Co (Fm-3m) by GGA-PBEsol → volume per atom 10.4 Å3/atom; vs lab value: volume = 11.13 Å³/atom (diffraction)
InB₃N₄ (Pmm2, orthorhombic) by rev-vdW-DF2 → volume per atom 11.4 Å3/atom